DFT results

1. ordered Mg0.2Cd0.2Zn0.6O (Imm2): PET-MAD-S 1.6 (machine-learned potential) Voigt–Reuss–Hill shear modulus 34.75 GPa, isotropic Young's modulus in the Voigt–Reuss–Hill (VRH) scheme 95.91 GPa, isotropic Poisson ratio (VRH) 0.380, v_L (polycrystal) 5.741 km/s, transverse acoustic velocity v_T in polycrystalline form 2.526 km/s, Debye temperature derived from elastic moduli 365.0 K
2. Au2BaSi2 (Fmmm): SevenNet-0 (machine-learned potential) frequency of the highest optical mode at Γ in the computed cell 272.9 cm⁻¹
3. PbSi3CGe3 (R3m): MS-PBEl mean density of states in a window of roughly ±0.2 eV centred on E_F 0.038 states/eV per atom
4. Al2Pt5Y (I4/mmm): GGA-PBEsol mean density of states in a window of roughly ±0.2 eV centred on E_F 0.213 states/eV per atom, Voigt–Reuss–Hill shear modulus 77.74 GPa, isotropic Young's modulus in the Voigt–Reuss–Hill (VRH) scheme 206.0 GPa, elastic stiffness constant C11 280.6 GPa, elastic stiffness constant C12 153.0 GPa, elastic stiffness constant C13 158.5 GPa
5. B3N2P (Cmcm): HSE06 hybrid DFT (remark: doubtful: the cells may differ in a second way, such as a distortion that only some of them made, so their differences needn't come from the stated change) calculated VBM–CBM gap 1.51 eV
6. Cd4Mg3S5Se2 (R3m), constrained to the Mg3Zn4S5Se2 lattice: r2SCAN meta-GGA calculated VBM–CBM gap 2.36 eV
7. AlMoPt6 (P4/mmm): GGA-PBEsol ΔH_f -0.46 eV per atom
8. MoTaW2 (Immm): HISS mean density of states in a window of roughly ±0.2 eV centred on E_F 0.308 states/eV per atom, average electron speed at the Fermi level 8.176 10⁵ m/s, Voigt–Reuss–Hill shear modulus 132.5 GPa, isotropic Young's modulus in the Voigt–Reuss–Hill (VRH) scheme 346.9 GPa, isotropic Poisson ratio (VRH) 0.309, v_L (polycrystal) 5.367 km/s
9. AsSn2Te (R-3m): RPA@r²SCAN (remark: doubtful: it includes the strain energy of another functional's geometry) ΔH_f -0.12 eV per atom
10. Mg2Cd2STe3 (Cm), at 1.5 GPa: TM volume per atom 29.9 Å3/atom
11. Br6In2Zr (P-3m1): DFT-LDA ΔH_f -1.34 eV per atom
12. ordered ZrTaAl0.75Ga0.25 (Amm2): PET-OMAD-S (machine-learned potential) lowest optical-branch frequency at the BZ center (negative for an imaginary mode) 41.77 cm⁻¹
13. ordered SrSe0.8Te0.2 (Immm): DD-r²SCANH calculated direct band gap 3.674 eV
14. tin monosulfide (Cmc21): vdW-DF calculated VBM–CBM gap 1.28 eV; vs lab value: SnS (orthorhombic (GeS-type, Pnma)): band gap = 1.16 eV (single crystal, 20 K, x-polarised optical absorption)
15. L10 PdPt: AM05 volume per atom 14.6 Å3/atom
16. Ti2Tl (I4/mmm): GGA-PBEsol volume per atom 18.2 Å3/atom